DFT results

At the LDA level, Au₂CdGeO₄ [P-3m1] (in the Ag₂CdGeO₄ lattice) shows a density of states N(E) averaged over approximately EF ± 0.2 eV of 0.482 states/eV per atom. At the PBE level, TeMoO₆ [P4/mmm] (remark: doubtful) shows a density of states N(E) averaged over approximately EF ± 0.2 eV of 0.151 states/eV per atom. According to r2SCAN, InBSb₂ [P-4m2] (+1.5% strain applied along the [001] axis) (remark: doubtful) has a density of states N(E) averaged over approximately EF ± 0.2 eV of 0.084 states/eV per atom. According to PBEsol, cubic Laves phase LaAl2 [Fd-3m] has a density of states N(E) averaged over approximately EF ± 0.2 eV of 0.630 states/eV per atom. According to LDA, CoAl₂ [Cmmm] (under an applied pressure of 10 GPa) has a density of states N(E) averaged over approximately EF ± 0.2 eV of 0.395 states/eV per atom. According to PBEsol, Li2Ca4ZnCd [R-3m] (-1.5% biaxial strain in the (0001) plane) has a density of states N(E) averaged over approximately EF ± 0.2 eV of 0.942 states/eV per atom, a total energy per atom referenced to zero strain of 1.996 meV per atom and an avg. in-plane stress (+ = tension) of -0.849 GPa. According to PBE, Li₂Ca₂SbAs [Pmm2] (uniaxial [100] strain of +2.4%, laterally clamped) has a density of states N(E) averaged over approximately EF ± 0.2 eV of 0.129 states/eV per atom, a total energy per atom referenced to zero strain of 2.432 meV per atom and a uniaxial stress σ (positive in tension) of 1.606 GPa. According to PBE, Sc₄ZnPb [P-6m2] has a density of states N(E) averaged over approximately EF ± 0.2 eV of 1.386 states/eV per atom. At the LDA level, CaF2-type nickel disilicide (uniaxial [001] strain of -4.5%, laterally clamped) shows a density of states N(E) averaged over approximately EF ± 0.2 eV of 0.284 states/eV per atom and an average Fermi velocity of 6.370 10⁵ m/s. At the PBE level, TiVGe₄ [F222] (biaxial ε∥ = -2.4%, (001) plane) shows a density of states N(E) averaged over approximately EF ± 0.2 eV of 0.381 states/eV per atom. According to PBE, Hg₂PF [R3m] has a density of states N(E) averaged over approximately EF ± 0.2 eV of 0.214 states/eV per atom and an average Fermi velocity of 4.798 10⁵ m/s. According to PBE, WReS₂Te₂ [P-6m2] has a density of states N(E) averaged over approximately EF ± 0.2 eV of 0.332 states/eV per atom. At the PBE level, Rb₂AuInI₆ [P4/mmm] shows a density of states N(E) averaged over approximately EF ± 0.2 eV of 0.115 states/eV per atom. According to r2SCAN, cubic CaVO₃ [Pm-3m] (under an applied pressure of 9 GPa) has a density of states N(E) averaged over approximately EF ± 0.2 eV of 0.299 states/eV per atom and a spin polarization near the Fermi level of 34.75 %. At the AM05 level, MnFePtPd [Cmmm] (in the MnFePtNi lattice) shows a density of states N(E) averaged over approximately EF ± 0.2 eV of 1.506 states/eV per atom, a spin polarization near the Fermi level of 12.34 % and a largest local spin magnetic moment μ_spin of 2.708 Bohr magnetons. At the PBEsol level, NaYBi [I4/mmm] (biaxial ε∥ = -4.5%, (001) plane) shows a density of states N(E) averaged over approximately EF ± 0.2 eV of 0.582 states/eV per atom. At the LDA level, PbSiCSn [Pmm2] (in the GeSiCSn lattice) shows a density of states N(E) averaged over approximately EF ± 0.2 eV of 0.260 states/eV per atom. At the r²SCAN+rVV10 level, B2 CoFe [Pm-3m] (+2% biaxial strain in the (001) plane) shows a density of states N(E) averaged over approximately EF ± 0.2 eV of 0.324 states/eV per atom, an average Fermi velocity of 6.897 10⁵ m/s, a spin polarization near the Fermi level of -17.43 % and a largest local spin magnetic moment μ_spin of 3.061 Bohr magnetons. Experimentally, unstrained CoFe (Pm-3m) has an ordered moment of 2.9 μB (for Fe). At the PBEsol level, AgPbAs [P4₂/mmc] (under an applied pressure of 3 GPa) (remark: doubtful) shows a density of states N(E) averaged over approximately EF ± 0.2 eV of 0.271 states/eV per atom. According to revPBE, AuAl [Fd-3m] (in the LiAl lattice) has a density of states N(E) averaged over approximately EF ± 0.2 eV of 0.532 states/eV per atom and an average Fermi velocity of 7.940 10⁵ m/s. According to r2SCAN, InGaNSb [P3m1] has a density of states N(E) averaged over approximately EF ± 0.2 eV of 0.189 states/eV per atom. At the PBEsol level, Co₃Cu₂ [C2/m] ((100) biaxial strain, ε∥ = +1.6%, ε⊥ = 0) shows a density of states N(E) averaged over approximately EF ± 0.2 eV of 1.034 states/eV per atom, a spin polarization near the Fermi level of -68.55 %, a largest local spin magnetic moment μ_spin of 1.652 Bohr magnetons and an avg. in-plane stress (+ = tension) of 6.498 GPa. According to LDA (VWN), YTaP₂Cl₂ [P-6m2] (remark: doubtful) has a density of states N(E) averaged over approximately EF ± 0.2 eV of 0.689 states/eV per atom. According to PBE, fluorite-type PtSn₂ [Fm-3m] has a density of states N(E) averaged over approximately EF ± 0.2 eV of 0.362 states/eV per atom. According to r²SCAN+rVV10, MoVS₂Se₂ [P3m1] (biaxial ε∥ = +2.4%, (0001) plane) (remark: doubtful: the average over energy may be far from the value at the Fermi level itself, and can even change the other way) has a density of states N(E) averaged over approximately EF ± 0.2 eV of 0.162 states/eV per atom and a spin polarization near the Fermi level of -20.43 %. At the LDA level, W₃Mn₃Pt₂ [P-6m2] shows a density of states N(E) averaged over approximately EF ± 0.2 eV of 0.942 states/eV per atom. According to PBE, Sn₂CSi [R3m] (biaxial ε∥ = +0.5%, (0001) plane) has a density of states N(E) averaged over approximately EF ± 0.2 eV of 0.200 states/eV per atom, an average Fermi velocity of 3.765 10⁵ m/s, a total energy per atom referenced to zero strain of 0.343 meV per atom and an avg. in-plane stress (+ = tension) of 0.716 GPa. According to WC, Fe₃Mn₂Ni [P4/mmm] has a density of states N(E) averaged over approximately EF ± 0.2 eV of 1.477 states/eV per atom, a spin polarization near the Fermi level of -2.83 % and a largest local spin magnetic moment μ_spin of 2.072 Bohr magnetons. According to LDA, rock-salt hafnium(III) nitride (under an applied pressure of 4.5 GPa) has a density of states N(E) averaged over approximately EF ± 0.2 eV of 0.287 states/eV per atom, an average Fermi velocity of 11.45 10⁵ m/s, an intraband plasma frequency ωp (isotropic average) of 9.605 eV and a ⟨ρλ⟩ (orientational average) of 6.335 10⁻¹⁶ Ω m². In the lab, HfN (Fm-3m) shows a plasma energy of 8.01 eV (film, 295 K, Drude-Lorentz fit to published optical spectra). According to LDA, Ba₆ZrSnO₂ [P4/mmm] (+2% strain applied along the [001] axis) has a density of states N(E) averaged over approximately EF ± 0.2 eV of 1.161 states/eV per atom, a total energy per atom referenced to zero strain of 1.680 meV per atom and a uniaxial stress σ (positive in tension) of 0.986 GPa. At the PBE level, Pt2Co3Ni3 [P4mm] shows a density of states N(E) averaged over approximately EF ± 0.2 eV of 1.133 states/eV per atom, a spin polarization near the Fermi level of -58.79 % and a largest local spin magnetic moment μ_spin of 1.783 Bohr magnetons. According to PBEsol, TaN [P63/mmc] (on the lattice of MoN) has a density of states N(E) averaged over approximately EF ± 0.2 eV of 0.271 states/eV per atom.